Fr2MoOCl5 [I4mm], (100) surface, 7.3 Å film by DFT-PBEsol -> maximum site-projected spin moment 0.442 μB
Ge3N4 [I41/amd] by DFT-PBEsol -> calculated largest Eg near the Fermi energy 2.119 eV, calculated occupied-unoccupied gap 2.119 eV
(100)-oriented SrAg2Te2 surface [I4/mmm], thickness t = 4.2 Å by DFT-r2SCAN -> surface energy 0.39 J/m2
(101)-oriented Au2Sn surface [I4/mmm], thickness t = 10.2 Å by DFT (LDA) -> electronic density of states near the Fermi level (within about 0.2 eV) 0.360 states/eV per atom
(010)-oriented Sc3RhCo2Ge3 surface [Amm2], thickness t = 11.0 Å by DFT-HSE06 -> electronic density of states near the Fermi level (within about 0.2 eV) 0.413 states/eV per atom
AlB2-type ZrB2 [P6/mmm], La substituting for Zr, 1 in 8 by DFT-HSE06 -> substitutional energy 4.29 eV
Ta2VSi2 [P4/mbm] by DFT-r2SCAN -> formation energy per atom -0.58 eV atom⁻¹
ordered Ga0.25Al0.75As [R3m], Sn_{Al} center (site 4 of 6), 1 out of 18 by DFT (LDA) (remark: doubtful) -> total spin magnetic moment of the cell 0.371 μB, maximum site-projected spin moment 0.065 μB
(100)-oriented Na2CdGeO4 surface [I-4], thickness t = 10.3 Å by DFT-PBEsol -> calculated direct band gap 1.801 eV
Bi3NbO7 [C2221], Bi_{Nb}[0] center, 44-atom simulation cell by rMS-RPBEl -> calculated largest Eg near the Fermi energy 1.322 eV, calculated occupied-unoccupied gap 1.322 eV
La5P4Sb [C2/m], neutral La vacancy (next to 6 P), 30-atom cell, from the pure elements by BLYP (remark: doubtful: it includes the strain energy of another functional's geometry) -> ΔEf 6.33 eV
(010)-oriented Rb2ZrCl4Br2 surface [C2/m], thickness t = 7.2 Å by optPBE-vdW -> electron affinity (EA) 3.76 eV
Ca4Ir4Ga2SiGe [I4mm] by r2SCAN+SOC -> volume per atom 20.5 A^3/atom
ordered AgBr0.5Cl1.5 [Pm], 2D sheet, 3 monolayers by rVV10 (remark: doubtful) -> work function 7.00 eV
Ta2NbO6 [P42/mnm], (001) surface, 13.0 Å film by DFT-PBEsol -> work function 3.48 eV
SiC3O8 [C2] by DFT-PBEsol -> volume per atom 10.0 A^3/atom
Ga2Al3N3P2 [R3m], Ge_{P} center (next to 1 Al and 3 Ga), 1 out of 8 by DFT-r2SCAN -> substitutional energy 1.71 eV
KRuO3 [R-3] by DFT-r2SCAN -> lattice parameter along the a axis 5.363 Å, cell parameter along the c axis 17.26 Å
ε-Ti2N [P42/mnm], (001) surface, 6.0 Å film by BLYP -> electronic density of states near the Fermi level (within about 0.2 eV) 1.044 states/eV per atom
NiSe [R-3m], Cu_{Ni} center, 1 out of 14 by rVV10 -> electronic density of states near the Fermi level (within about 0.4 eV) 0.841 states/eV per atom
(010)-oriented Pt3Pd2Ga surface [C2/m], thickness t = 12.5 Å by DFT-HSE06 -> calculated bandgap energy 0.00 eV
Mn3Cu4Ge2 [P-62m] by r2SCAN+rVV10 -> electronic density of states near the Fermi level (within about 0.2 eV) 0.270 states/eV per atom, DOS spin polarization near EF -8.15 %, maximum site-projected spin moment 3.716 μB
Ca2MgAsSb [Cmc21], (100) surface, 8.8 Å film by r2SCAN+D3(BJ) -> surface energy 1.06 J/m2
Sc3NiGa2Al3 [P31m], Cd_{Ga} center, 1 out of 6 by DFT-HSE06 (remark: doubtful: it includes the strain energy of another functional's geometry) -> substitutional energy 1.43 eV
delafossite ScCuO2 [R-3m] by MACE-MPA-0 (machine-learned potential) -> volume per atom 13.1 A^3/atom [experiment: volume = 12.75 Å³/atom (diffraction)]
rutile (TiO2), (110)-oriented surface, thickness t = 6.5 Å by DFT-PBEsol -> calculated direct band gap 2.401 eV [experiment: bulk TiO2 (rutile, P42/mnm): smallest direct gap = 3.2 eV]
3R-CuAlO2, Ta_{Cu} center, 25% Ta doping by r2SCAN+D3(BJ)-ATM -> total spin magnetic moment of the cell 1.968 μB, maximum site-projected spin moment 0.555 μB
TiTa4NbC6 [P3m1], neutral Ta-on-Nb antisite, 48-atom cell, from the pure elements by DFT-r2SCAN -> ΔEf -0.15 eV
(010)-oriented Cd3S2Se surface [Fdd2], thickness t = 18.8 Å by DFT-r2SCAN -> calculated direct band gap 1.647 eV
(10-11)-oriented Ti7Sn4 surface [R-3m], thickness t = 14.3 Å by r2SCAN-L -> electronic density of states near the Fermi level (within about 0.2 eV) 1.080 states/eV per atom
Sc3PdCu8 [P3m1], Pd_{Cu}[0] center (site 1 of 4), 36-atom supercell, elemental reference states by optPBE-vdW (remark: doubtful: it includes the strain energy of another functional's geometry) -> ΔEf -0.69 eV
In4GaAsSb4 [I-4m2], (100) surface, 6.7 Å film by BEEF-vdW -> ionization potential 4.76 eV